FeMoF6 in R-3, rhombohedral, fixed CuMoF6 cell by AM05 → DOS within ~0.2 eV of EF 1.714 states/eV per atom, DOS spin polarization near EF -2.37 %, largest single-site spin moment (m_max) 3.796 μ_B
MgSn3N4 in Pm-3m by rSCAN → DOS within ~0.2 eV of EF 0.190 states/eV per atom
Nb7Ti in I4/mmm by LDA (VWN) → DOS within ~0.2 eV of EF 1.641 states/eV per atom
Sc3RhCu2Al3 in P-62m, hexagonal by vdW-DF → DOS within ~0.2 eV of EF 0.851 states/eV per atom
MnRhSi2 in P21, monoclinic, fixed MnCoSi2 cell by DFT (PBEsol) → DOS within ~0.2 eV of EF 0.620 states/eV per atom
MgCdSTe in Amm2, orthorhombic by WC → DOS within ~0.2 eV of EF 0.148 states/eV per atom
Ru3CuGa4 in R-3m, at 12 GPa by MS-PBEl → DOS within ~0.2 eV of EF 0.234 states/eV per atom
VPd3 in P63/mmc, hexagonal by DFT-LDA → DOS within ~0.2 eV of EF 0.934 states/eV per atom, modulus of rigidity (Hill average) 76.80 GPa, E_Hill 207.7 GPa, largest single-site spin moment (m_max) 0.811 μ_B, Poisson's ratio (Hill) 0.352, polycrystalline longitudinal elastic wave velocity vl 5.476 km s⁻¹; vs measured: VPd3 (I4/mmm): shear modulus = 75.5 GPa (ultrasonic sound velocities at 10 MHz), longitudinal speed of sound = 5.14 km/s (by ultrasonic measurement, on a polycrystal)